* tetragonal Hg₆ZnS₇ (space group I4̄m2, #119): MACE-MPA-0 (machine-learned potential) formation energy per atom -0.22 eV per atom
* AuInS₂, isolated sheet: HSE06 (remark: doubtful: this k-mesh is coarse for a metal) work function 4.18 eV
* CuPt-ordered InGaAs₂ (space group R3m, #160): PET-OMAD-S (machine-learned potential) incompressibility 57 GPa
* orthorhombic InAl₂P₃ (space group Cmc2₁, #36): PBE lattice parameter a 11.95 Å, b lattice parameter 6.903 Å, cell parameter along the c axis 6.542 Å, D_calc 3.220 g/cc, avg. NN distance r_NN 2.411 Å, shortest center-to-vertex distance in the Al coordination polyhedron 2.377 Å
* tetragonal Ni₂CN (space group P4/mmm, #123), on the lattice of V2CN: r2SCAN (remark: doubtful) lowest ω_opt(Γ) (< 0 if imaginary) -300.8 cm^-1
* zincblende CdSe (space group F4̄3m, #216): PBE mean atomic volume 29.8 A^3/atom; vs observed: CdSe (P63mc): volume = 28.05 Å³/atom (diffraction)
* V3Fe3Co2 (space group P-4m2), -0.5% biaxial strain in the (001) plane: r2SCAN (remark: doubtful) net magnetic moment μ 1.10 μ_B/atom
* orthorhombic tridymite (SiO₂) (space group C222₁, #20), +2% biaxial strain in the (100) plane: BKS (force field) mean atomic volume 15.6 A^3/atom; vs observed: unstrained SiO2 (C2221): volume = 15.08 Å³/atom (diffraction)
* monoclinic Pb₅CdTe₆ (space group C2/m, #12), -1% uniaxial strain along [100]: PBEsol longest Cd–neighbour distance in the first coordination sphere 3.069 Å, average transverse strain 0.324 %
* cubic Zr₃HfO₈ (space group P4̄3m, #215): SevenNet-l3i5 (machine-learned potential) mean atomic volume 11.5 A^3/atom
* A15 Mo₃Ga, +0.75% biaxial strain in the (001) plane: PBE D_calc 9.613 g/cc, avg. NN distance r_NN 2.558 Å, shortest center-to-vertex distance in the Ga coordination polyhedron 2.769 Å, longest Ga–neighbour distance in the first coordination sphere 2.795 Å, strain component in the direction normal to (001) -0.450 %
* rhombohedral Sc₂GaAlS₆ (space group R3, #146), +2% uniaxial strain along [0001]: PBEsol mean atomic volume 19.4 A^3/atom
* tetragonal K₂CuV₂O₇ (space group P4̄2₁m, #113): r2SCAN highest spin moment of any atom 0.640 μB
* MoS₂, isolated sheet, +1% uniaxial strain along a shortest lattice vector: r2SCAN conduction band minimum below the vacuum level 4.51 eV
* monoclinic In₃AlP₄ (space group Cm, #8): HSE06@PBE calculated smallest valence-to-conduction band gap at the same k-point 1.807 eV; vs observed: In3AlP4 (alloy, P63mc): band gap = 2.05 eV (nanostructure, 300 K, cathodoluminescence)
* tetragonal AuGaSe₂ (space group P4/nmm, #129): PBE (remark: doubtful: it includes the strain energy of another functional's geometry) formation energy per atom -0.19 eV per atom